TiGe₃Te₈ in P2 by MACE-MPA-0 (machine-learned potential) -> incompressibility 32 GPa
Be3MgTe4 in P-43m by GFN1-xTB (tight binding) -> volume 23 A^3/atom
Ti₆GaAs₂ in P6̄2m by PBEsol -> stiffness matrix element C33 195.1 GPa, stiffness matrix element C44 88.00 GPa, isotropic Poisson ratio (VRH) 0.273, longitudinal acoustic velocity (polycrystalline average) 6.438 km s⁻¹, transverse sound velocity v_t of the polycrystalline aggregate 3.599 km s⁻¹, Debye temperature from elastic wave velocities 476.0 K
SrMg₂As₂ in I4/mmm by r2SCAN -> CBM effective mass 0.27 m0
InBr₃ in C2/m by SCAN+rVV10 -> computed energy gap 3.0 eV
Al₂STe₂ in Imm2 by r2SCAN -> length of lattice vector a 4.146 angstrom, unit-cell parameter b 12.07 angstrom, c 5.927 angstrom, crystallographic density D_x 3.822 g/cm³, mean NN distance 2.379 angstrom, average nearest-neighbor distance around Te (CN = 3) 2.658 angstrom
CsN₂ in I4/mmm, in the unit cell of CsO₂ by r2SCAN+SOC -> near-Fermi-level density of states (DOS, window half-width ≈ 0.2 eV) 0.577 states/eV per atom, average electron speed at the Fermi level 4.209 10⁵ m/s
ScCu₄In in F4̄3m by LDA -> volume 14 A^3/atom
Ta₂AuGa in Cmm2 by TM -> volume 17 A^3/atom
NiCu in Pm3̄m by GW (G₀W₀@PBEsol) -> computed energy gap 0.0 eV
Cs₂ZrBr₅I in I4mm, +1.6% biaxial strain parallel to (100), zero out-of-plane strain by DD-RSH-CAM -> computed energy gap 4.8 eV
AlIn3P3Sb in Pm, +1.2% uniaxial strain along [100] by PET-MAD-S 1.6 (machine-learned potential) -> volume 26 A^3/atom
TaRu₅ in P6̄2m by PBEsol -> near-Fermi-level density of states (DOS, window half-width ≈ 0.2 eV) 1.033 states/eV per atom, orientationally averaged unscreened plasma frequency 5.091 eV, bare in-plane plasma frequency ω_p,ab 4.838 eV, Drude ħω_p (c-axis component) 5.564 eV, ⟨ρλ⟩ (orientational average) 7.336 10⁻¹⁶ Ω m², ρλ perpendicular to the c-axis 8.074 10⁻¹⁶ Ω m²
Cu₂CaGeS₄ in I4̄2m by PET-OMAD-S (machine-learned potential) -> lowest q = 0 optical phonon frequency ν_opt (minus sign if imaginary) 70.43 1/cm
CaLa₂TiO₆ in R3̄ by HSE06 (remark: without LO-TO splitting) -> top zone-centre optical mode 703 1/cm
Na₂Pd₃O₄ in Immm, +1% uniaxial deformation along [001] by MACE-MPA-0 (machine-learned potential) (remark: without LO-TO splitting) -> top zone-centre optical mode 519 1/cm
RhB in P63/mmc by HSE06 -> near-Fermi-level density of states (DOS, window half-width ≈ 0.2 eV) 0.094 states/eV per atom
In4Al2As3Sb3 in P3m1 by PBEsol -> volume 30 A^3/atom
BeHgMg2S4 in R3m by r2SCAN -> crystallographic density D_x 3.766 g/cm³, mean NN distance 2.331 angstrom, length of lattice vector a 3.885 angstrom, c 39.11 angstrom, average distance from the Mg site to its 4 nearest neighbors 2.422 angstrom
ordered In₀.₂Ga₀.₈P₀.₂As₀.₈ in R3m by r2SCAN -> directional harmonic mean hole mass ⟨1/m_h*⟩⁻¹ 0.152 m0
H₄SnNCl₃ in R3 by rVV10 (remark: doubtful: it relaxed to a cell whose proportions differ from the given one's by over 8%; without LO-TO splitting) -> top zone-centre optical mode 3295 1/cm
LaMn2Ge2N in Cmmm, +1% biaxial strain in the (001) plane by PBEsol+DMFT -> largest persistent d-electron local moment in the paramagnet 2.504 μB, highest instantaneous on-site magnetic moment of the d electrons 2.920 μB
cubic BAs, external pressure of 12 GPa by r2SCAN+D4 (remark: without LO-TO splitting) -> top zone-centre optical mode 757 1/cm [measured: BAs (zinc blende, F-43m) at ambient pressure: highest zone-centre phonon = 698 cm⁻¹ (single crystal, 294 K, Raman spectroscopy)]
KICl₂ in R3̄m, in the unit cell of RbICl₂ by PBEsol -> computed min. direct gap 2.373 eV
BeS in P4₂/mnm, +0.5% uniaxial deformation along [001] by PBEsol -> strain energy E_s 0.148 meV atom⁻¹, σ (uniaxial, tension positive) 0.815 GPa
GaB₂N₂P in I4̄m2, +2.4% biaxial strain parallel to (001), zero out-of-plane strain by PBEsol -> lowest q = 0 optical phonon frequency ν_opt (minus sign if imaginary) 210.5 1/cm
MnFeF₆ in R3̄ by PBEsol (remark: not the ground state) -> net magnetization 1.0 Bohr magnetons per atom
ordered In₀.₄Ga₀.₂Al₀.₄Sb in I4̄m2 by SevenNet-l3i5 (machine-learned potential) -> lowest q = 0 optical phonon frequency ν_opt (minus sign if imaginary) 31.21 1/cm
C15 TaV2 in Fd-3m, -3% uniaxial strain along [110] by PBEsol -> near-Fermi-level density of states (DOS, window half-width ≈ 0.2 eV) 1.354 states/eV per atom, strain energy E_s 3.611 meV atom⁻¹, σ (uniaxial, tension positive) -3.462 GPa
LaFeIrSi₂ in I4̄m2 by LDA -> near-Fermi-level density of states (DOS, window half-width ≈ 0.2 eV) 0.544 states/eV per atom
Ga₄AlN₄As in I4̄m2, external pressure of 10 GPa by PBEsol -> volume 12 A^3/atom
CsLi₂ScBr₆ in R3̄ by optB88-vdW (remark: without LO-TO splitting) -> top zone-centre optical mode 335 1/cm